Computed values

formula & symmetry & case & functional & result & expt. \\
\hline
TiZrBa2O6 & #123 & - & r²SCAN & cell parameter a 4.118 angstrom; c-axis lattice parameter 8.165 angstrom; ρ_calc 6.114 g/cm^3; average nearest-neighbour interatomic distance 2.180 angstrom; minimum first-shell distance around O 1.942 angstrom; longest O bond length in the first coordination shell 2.141 angstrom & - \\
ordered GaP0.75As0.25 & #38 & under uniaxial strain of +2.25% in the [100] direction & GGA-PBEsol & cell parameter a 3.974 angstrom; unit-cell parameter b 7.766 angstrom; c-axis lattice parameter 10.87 angstrom; ρ_calc 4.424 g/cm^3; average nearest-neighbour interatomic distance 2.368 angstrom; minimum first-shell distance around P 2.352 angstrom & - \\
ZrCu2CaS4 & #7 & +3.6% (100) biaxial strain & GGA-PBEsol & cell parameter a 6.055 angstrom; unit-cell parameter b 7.019 angstrom; c-axis lattice parameter 6.742 angstrom; ρ_calc 4.506 g/cm^3; average nearest-neighbour interatomic distance 2.354 angstrom; minimum first-shell distance around Zr 2.537 angstrom & - \\
ZrTi4N5 & R-3m & -1% uniaxial strain along [0001] & GGA-PBEsol & cell parameter a 3.035 angstrom; c-axis lattice parameter 36.72 angstrom; ρ_calc 6.000 g/cm^3; average nearest-neighbour interatomic distance 2.124 angstrom; minimum first-shell distance around Ti 2.107 angstrom; longest Ti bond length in the first coordination shell 2.120 angstrom & - \\
ScInAlN3 & Cm & - & GGA-PBEsol & cell parameter a 17.78 angstrom; unit-cell parameter b 3.373 angstrom; c-axis lattice parameter 5.280 angstrom; ρ_calc 4.797 g/cm^3; average nearest-neighbour interatomic distance 2.000 angstrom; β (conventional cell) 90.19 ° & - \\
In5As3Sb2 & I-4m2 & -0.8% biaxial strain in the (001) plane & GGA-PBEsol & cell parameter a 4.405 angstrom; c-axis lattice parameter 31.44 angstrom; ρ_calc 5.674 g/cm^3; average nearest-neighbour interatomic distance 2.694 angstrom; minimum first-shell distance around Sb 2.783 angstrom; longest Sb bond length in the first coordination shell 2.786 angstrom & - \\
Ga2BaAs2 & #14 & +1.2% (001) biaxial strain & GGA-PBE & cell parameter a 7.717 angstrom; unit-cell parameter b 10.24 angstrom; c-axis lattice parameter 7.656 angstrom; ρ_calc 5.210 g/cm^3; average nearest-neighbour interatomic distance 2.707 angstrom; minimum first-shell distance around As 2.555 angstrom & Ga2BaAs2 (P21/c): a = 7.495 Å (single crystal, single-crystal X-ray diffraction, on the paper's own axes); unstrained Ga2BaAs2 (phase not stated): density 5.53 g/cm³ (200 K, calculated from X-ray cell) \\
ordered CdS0.5Se0.5 & #123 & - & GGA-PBEsol & cell parameter a 3.904 angstrom; c-axis lattice parameter 5.533 angstrom; ρ_calc 6.614 g/cm^3; average nearest-neighbour interatomic distance 2.760 angstrom; minimum first-shell distance around Se 2.760 angstrom; longest Se bond length in the first coordination shell 2.766 angstrom & - \\
BiSnCuAu & #156 & +2% (11-20) biaxial strain & GGA-PBE & cell parameter a 4.485 angstrom; c-axis lattice parameter 5.480 angstrom; ρ_calc 10.47 g/cm^3; average nearest-neighbour interatomic distance 2.756 angstrom; minimum first-shell distance around Cu 2.665 angstrom; longest Cu bond length in the first coordination shell 2.865 angstrom & - \\
MgCa2F6 & #71 & - & GGA-PBEsol & cell parameter a 3.755 angstrom; unit-cell parameter b 5.282 angstrom; c-axis lattice parameter 11.05 angstrom; ρ_calc 3.309 g/cm^3; average nearest-neighbour interatomic distance 2.211 angstrom & - \\
Tl2CuVO4 & P21 & - & PBE+U & cell parameter a 6.490 angstrom; unit-cell parameter b 6.080 angstrom; c-axis lattice parameter 8.108 angstrom; β (conventional cell) 98.90 ° & - \\
stage-2 lithiated graphite (LiC12) & - & - & rev-vdW-DF2 & cell parameter a 4.295 angstrom; c-axis lattice parameter 6.937 angstrom; ρ_calc 2.264 g/cm^3; average nearest-neighbour interatomic distance 1.502 angstrom & a = 4.288, c = 7.065 Å (second-stage graphite intercalation compound) \\